Calculated properties

We ran PBEsol on In2GaAlN4 (P3m1) and found that its volume is 13 Å3/atom.
We ran PBEsol on bixbyite Mn2O3 (Ia-3, No. 206) (under uniaxial strain of +1.5% in the [001] direction) and found that its volume is 10 Å3/atom. In the lab, unstrained Mn2O3 (Ia-3) shows a volume of 10.44 Å³/atom (diffraction).
We ran PET-OMAD-S (machine-learned potential) on Al4PAsSb2 (R3m) and found that its volume is 25 Å3/atom.
We ran PBEsol on SnPbSeTe (R3m, No. 160) (at 2 gigapascals) and found that its volume is 29 Å3/atom.
When ordered In0.5Al0.5Sb (P3m1, No. 156) (under uniaxial strain of +2% in the [11-20] direction) is calculated with r²SCAN, the volume is 33 Å3/atom.
When GaCuI4 (I-4, No. 82) is calculated with PET-OMAD-S (machine-learned potential), the volume is 35 Å3/atom. Measurements on GaCuI4 (I-4) find a volume of 35.91 Å³/atom (diffraction).
We ran PBEsol on ordered Ge0.5Si0.5O2 (P63, No. 173) and found that its volume is 16 Å3/atom.
When ordered InGa0.5Al0.5O3 (P-6m2, No. 187) (-0.75% biaxial strain parallel to (0001)) is calculated with PBEsol, the volume is 11 Å3/atom.